DFT results

DFT (PBEsol) gives Si3P4 (P-43m) (on the lattice of Si3As4) a computed minimum direct band gap of 0.674 eV.
r²SCAN+D3(BJ) predicts that Nb3TeS5 (P31m) (on the lattice of Zr3TeS5) has a density of electronic states g(E) within roughly 0.2 eV on either side of the Fermi level of 0.841 states/eV per atom.
MACE-MPA-0 (machine-learned potential) gives InScBi (P4/nmm) (remark: without LO-TO splitting) an ω$_{max}$(Γ) of 172 cm^-1.
rev-vdW-DF2 gives MoW3S8 (Imm2) (-1.5% uniaxial strain along [100], other dimensions held) a m$_h$* (harmonic average over directions) of 0.741 m_0, a ΔE vs. the undeformed cell of 3.321 meV/atom and a uniaxial stress (tension positive) of -3.807 GPa.
HSE06 hybrid DFT predicts that GaAl$_7$P$_2$As$_6$ (Pm) has a volume per atom of 22.2 A^3/atom.
DFT (PBEsol) predicts that GaB$_2$P$_2$Sb (P3m1) has a C$_{44}$ of 73.11 GPa, a Poisson's ratio (Hill) of 0.205, a calculated Vickers hardness (empirical relation) of 12.03 GPa, a longitudinal wave velocity of the polycrystalline aggregate of 6.801 km s⁻¹, a polycrystalline shear wave velocity of 4.144 km s⁻¹ and a Debye characteristic temperature from elastic data of 536.2 K.
DFT (PBEsol) gives Sm4SnPTe2 (P2/m) (on the lattice of La4SnPTe2) a mean nearest-neighbor separation of 3.082 Å and an average of the 6 shortest interatomic distances from the Sm site of 3.166 Å.
r²SCAN+rVV10 predicts that URuB$_4$ (Cmmm) (+3% uniaxial strain along [001]) has a density of electronic states g(E) within roughly 0.4 eV on either side of the Fermi level of 0.857 states/eV per atom, a ΔE vs. the undeformed cell of 10.11 meV/atom and a uniaxial stress (tension positive) of 10.58 GPa.
PBEsol+DMFT gives FeIr$_2$Zn (P4/mmm) (+3% biaxial strain in the (001) plane, other dimensions held) a largest lasting magnetic moment of any d shell in the paramagnetic regime of 1.848 μ_B, a maximum short-time (τ = 0) d-shell moment of 2.406 μ_B and a quasiparticle mass enhancement factor m*/m$_b$ of 3.145.
DFT (PBEsol) gives Mo3S4 (R-3) (-2.25% uniaxial strain along [1-100]) a volume per atom of 18.5 A^3/atom. In experiments on unstrained Mo3S4 (R-3), the volume is 18.99 Å³/atom (diffraction).
rSCAN predicts that CaTa$_7$O$_9$ (P4/mmm) (on the lattice of BaTa7O9) has a density of electronic states g(E) within roughly 0.4 eV on either side of the Fermi level of 0.202 states/eV per atom.
MGGAC gives HfTiZr4Si4 (P4/m) a density of electronic states g(E) within roughly 0.2 eV on either side of the Fermi level of 0.760 states/eV per atom.
r2SCAN meta-GGA predicts that BaCu$_2$O$_3$ (Cmmm) (-1% biaxial strain in the (001) plane) has a maximum distance from Ba to its first-shell neighbors of 2.791 Å and a lattice strain Δd/d$_0$ of the (001) planes of 0.919 %.
revTPSS gives Mg$_6$SnSiNF (F$\bar{4}$3m) (-1.6% uniaxial strain along [111]) a volume per atom of 16.4 A^3/atom.
r2SCAN meta-GGA gives CrSe (P6$_3$/mmc) a formation energy per atom of -0.69 eV/atom.
HSE06 hybrid DFT gives double perovskite Ba$_2$MgMoO$_6$ a formation energy per atom of -2.72 eV/atom.
rVV10 gives Fe$_2$CrCSn (P4/mmm) (+2% biaxial strain in the (001) plane, other dimensions held) a density of electronic states g(E) within roughly 0.2 eV on either side of the Fermi level of 0.753 states/eV per atom, a spin polarization near the Fermi level of -38.32 %, a largest atomic spin magnetic moment of 1.533 μ_B, a MAE (positive for easy axis) of 0.049 meV/atom, a MAE density (easy axis if positive) of 0.627 MJ/m³ and an orbital magnetic moment of the most magnetic element of 0.038 μ_B.
DFT-LDA predicts that Hf$_2$WV$_2$Se$_{10}$ (P$\bar{3}$m1) has a density of electronic states g(E) within roughly 0.4 eV on either side of the Fermi level of 0.501 states/eV per atom, a spin polarization near the Fermi level of 10.11 % and a largest atomic spin magnetic moment of 0.660 μ_B.
HSE06 hybrid DFT gives Ca$_2$SF$_2$ (P$\bar{3}$m1) a C$_{33}$ of 129.6 GPa, a C$_{44}$ of 49.35 GPa, a Poisson's ratio (Hill) of 0.254, a longitudinal wave velocity of the polycrystalline aggregate of 6.589 km s⁻¹, a polycrystalline shear wave velocity of 3.787 km s⁻¹ and a Debye characteristic temperature from elastic data of 483.0 K.
MACE-MPA-0 (machine-learned potential) gives YCd2 (Cmcm) (remark: without LO-TO splitting) an ω$_{max}$(Γ) of 144 cm^-1.
r2SCAN meta-GGA gives Ca$_3$Mg (Cmcm) (-0.75% uniaxial strain along [001]) a volume per atom of 38.2 A^3/atom.
WC predicts that NbPdAg (I4mm) has a formation energy per atom of -0.04 eV/atom.
DFT (PBEsol) gives AlIn$_2$Ga$_2$N$_5$ (Immm) (remark: doubtful) a CBM effective mass of 0.24 m_0.
HLE17 predicts that C$_2$F$_6$Se (P2$_1$/m) (at 3 GPa) has a computed bandgap energy of 3.24 eV.
rigid-ion Morse (force field) predicts that Ca$_3$Ti$_2$O$_7$ (Imm2) (remark: doubtful) has a volume per atom of 12.0 A^3/atom.
TM gives XeF2 (I4/mmm) (at 8 GPa) a computed bandgap energy of 2.33 eV.
DFT (PBEsol) predicts that Fe$_2$Pd$_8$Ru (C2/m) has a volume per atom of 14.0 A^3/atom.
HSE06 hybrid DFT predicts that Mg2Zn3S5 (Imm2) (+1% uniaxial strain along [010]) has a volume per atom of 21.1 A^3/atom.
MACE-MPA-0 (machine-learned potential) predicts that AgAl$_7$ (Fm$\bar{3}$m) has a formation energy per atom of 0.02 eV/atom.
WC gives ZnNbF$_6$ (Fm$\bar{3}$m) (-1.5% biaxial strain in the (001) plane) (remark: doubtful: the average over energy may be far from the value at the Fermi level itself, and can even change the other way) a density of electronic states g(E) within roughly 0.2 eV on either side of the Fermi level of 1.819 states/eV per atom.
r2SCAN meta-GGA gives Na2UO4 (Pbam) (+4.5% shear strain between [100] and [010]) a mean nearest-neighbor separation of 2.118 Å, a shortest center-to-vertex distance in the U coordination polyhedron of 1.909 Å and a maximum distance from U to its first-shell neighbors of 1.928 Å.
DFT-LDA gives Sc$_2$Pt$_8$As (P4/mmm) a computed bandgap energy of 0.00 eV.